PdTiGe [Pnma, no. 62], -0.5% biaxial strain in the (100) plane; MACE-MPA-0 (machine-learned potential); average volume per atom: 15.7 Å³/atom [measured: unstrained PdTiGe (P-62m): volume 15.52 Å³/atom (293 K, diffraction)]